Computed values

Within MACE-MPA-0 (machine-learned potential), GeSb2Te4 (space group I-4m2, no. 119) (under 0.5 GPa pressure) is found to have a volume per atom of 32 Å3/atom.
PtHg2 (space group P4/mmm, no. 123) (-1.5% uniaxial strain parallel to [110]) was studied in WC, where its theoretical VBM–CBM gap equals 0.0 eV.
In2GaPAs2 (space group P-4m2, no. 115) ((001)-plane biaxial strain: -1%) was studied in DFT (PBEsol), where its volume per atom equals 25 Å3/atom.
Within SevenNet-l3i5 (machine-learned potential), TlGaSSe (space group R3m, no. 160) is found to have an E_f of -0.5 eV atom⁻¹.
Cs3RbLi2In2I12 (space group R3m, no. 160) was studied in rev-vdW-DF2, where its direction-averaged hole mass m_h (harmonic mean) equals 0.939 m0.
Cd2HgS3 (space group Imm2) (-2.25% biaxial strain in the (001) plane) was studied in DFT (r2SCAN), where its elastic strain energy equals 3.718 meV per atom and its average in-plane stress (tensile positive) equals -1.053 GPa.
Within AM05, TaWTiN3 (space group P-62c, no. 190) (remark: doubtful: it includes the strain energy of another functional's geometry) is found to have a configurational energy (P-6 ordering taken as zero) of -11.35 meV per atom.
Within DFT (PBEsol), TaW3Mo2 (space group Amm2, no. 38) is found to have a volume per atom of 16 Å3/atom.
Within DFT (r2SCAN), Te (space group Pmma) is found to have a volume per atom of 33 Å3/atom. As measured, Te (P3121) has a volume of 33.94 Å³/atom (diffraction).
ScGeBi3Se7 (space group P3m1, no. 156) was studied in hybrid DFT (HSE06), where its theoretical VBM–CBM gap equals 1.1 eV.
Within MACE-MPA-0+D3(BJ) (machine-learned potential), Na3InF6 (space group Fm-3m, no. 225) (under 5 GPa pressure) is found to have a lowest q = 0 optical phonon frequency ν_opt (minus sign if imaginary) of -162.4 1/cm.
Ti2ZrMoC4 (space group C2/m, no. 12) (-1.5% biaxial strain in (001), no Poisson relaxation) was studied in DFT (PBEsol), where its near-Fermi-level density of states (DOS, window half-width ≈ 0.2 eV) equals 0.337 states/eV per atom.
Within DFT (PBEsol), GeSi3O8 (space group Cmmm, no. 65) ((001)-plane biaxial strain: -0.5%) (remark: without LO-TO splitting) is found to have a highest phonon wavenumber at q = 0 (without LO–TO splitting) of 910 1/cm.
gamma′-TaCo3 ((110)-plane biaxial strain: -1.5%) was studied in DFT (PBEsol), where its D_calc equals 13.03 g/cm³, its mean nearest-neighbor separation equals 2.505 Å, its distance from tantalum to the closest atom in its first coordination shell equals 2.505 Å, its distance from Ta to its farthest first-shell neighbor equals 2.569 Å and its out-of-plane strain ε_⊥ for the (110) orientation equals 1.020 %. As measured, unstrained TaCo3 (α, Cu3Au type, Pm-3m) has a density of 12.25 g/cm³ (X-ray density, metastable phase, X-ray diffraction).
CaCoNiP2 (space group I-4m2) (+3.6% uniaxial strain along [001]) was studied in DFT (PBEsol), where its cell parameter a equals 3.806 Å, its lattice constant c equals 9.692 Å, its D_calc equals 5.195 g/cm³, its mean nearest-neighbor separation equals 2.389 Å, its distance from calcium to the closest atom in its first coordination shell equals 2.960 Å and its distance from Ca to its farthest first-shell neighbor equals 3.081 Å.
Within PBE+D3(BJ), HfSnS2Se2 (space group P3m1) (-1.5% biaxial strain in the (0001) plane) is found to have an out-of-plane strain ε_⊥ for the (0001) orientation of 0.740 %.
Ga3Al2P3As2 (space group R3m) was studied in GFN1-xTB (tight binding), where its bulk modulus B_0 equals 65 GPa.
Si5GeP8 (space group Cc, no. 9) was studied in PET-MAD-S 1.6 (machine-learned potential), where its lowest q = 0 optical phonon frequency ν_opt (minus sign if imaginary) equals 64.11 1/cm.
Within rev-vdW-DF2, MoTeSe (space group P3m1, no. 156) is found to have an E_f of -0.3 eV atom⁻¹.
Within DFT (r2SCAN), Nb (space group Im-3m) is found to have an elastic stiffness coefficient c44 of 10.06 GPa, a Hill-averaged Poisson ratio of 0.444, a speed of sound (longitudinal, polycrystalline) of 4.931 km s⁻¹, a v_t (polycrystal) of 1.571 km s⁻¹ and a Debye temperature from elastic constants of 202.2 K. In experiments on Nb (Im-3m), the C44 is 28 GPa (bcc, single crystal, ultrasonic), the Poisson's ratio is 0.38 (bcc, 293 K), the longitudinal speed of sound is 5.1 km/s (298 K), the transverse speed of sound is 2.1 km/s (polycrystal, 293 K) and the Debye temperature is 276 K (bcc, calorimetric).
Within DFT (PBEsol), SnWO5 (space group Pm, no. 6) (remark: doubtful) is found to have a direction-averaged hole mass m_h (harmonic mean) of 2.067 m0.
PtTiSi2 (space group Pmn2_1, no. 31) was studied in LDA (VWN), where its near-Fermi-level density of states (DOS, window half-width ≈ 0.2 eV) equals 0.361 states/eV per atom.
Ti4HfCN4 (space group R3m) was studied in PET-OMat-S (machine-learned potential), where its bulk modulus B_0 equals 253 GPa.
Cu2Co2PAs (space group P4mm, no. 99) was studied in PET-OMat-S (machine-learned potential), where its Voigt–Reuss–Hill shear modulus equals 25.32 GPa, its aggregate Young's modulus Y (VRH) equals 72.05 GPa, its elastic stiffness coefficient c11 equals 182.6 GPa, its elastic stiffness coefficient c12 equals 155.9 GPa, its elastic stiffness coefficient c13 equals 121.7 GPa and its elastic stiffness coefficient c33 equals 241.7 GPa.
Within DFT (PBE), InBSF4 (space group F-43m) is found to have an E_f of -1.8 eV atom⁻¹.
Within TPSS, CuCo3PtNi3 (space group P-4m2, no. 115) (remark: doubtful: it includes the strain energy of another functional's geometry) is found to have an E_f of 0.0 eV atom⁻¹.
BrF3 (space group Cmc2_1, no. 36) was studied in rev-vdW-DF2, where its theoretical direct band gap equals 2.205 eV.
BiTeCl (space group P63mc) (+1.5% uniaxial strain along [0001]) was studied in r2SCAN+D3(BJ), where its CBM effective mass equals 0.21 m0. Measurements on BiTeCl (P63mc) find an electron mass of 0.2 m_e (doped, in the basal plane, Shubnikov-de Haas oscillations).
Pb3ZrTi2O9 (space group P4/mmm, no. 123) was studied in DFT (PBEsol), where its cell parameter a equals 4.015 Å, its lattice constant c equals 11.92 Å, its D_calc equals 8.232 g/cm³ and its mean nearest-neighbor separation equals 2.126 Å.
Within optB88-vdW, a freestanding sheet of FeBr2 (in the CuBr2 lattice) (remark: doubtful) is found to have a near-Fermi-level density of states (DOS, window half-width ≈ 0.2 eV) of 1.003 states/eV per atom.
Ag3Cu3Sn2 (space group Pmm2) was studied in DFT (PBEsol), where its volume per atom equals 16 Å3/atom.
Within DFT (PBE), InBSH4 (space group F-43m, no. 216) is found to have an E_f of 0.2 eV atom⁻¹.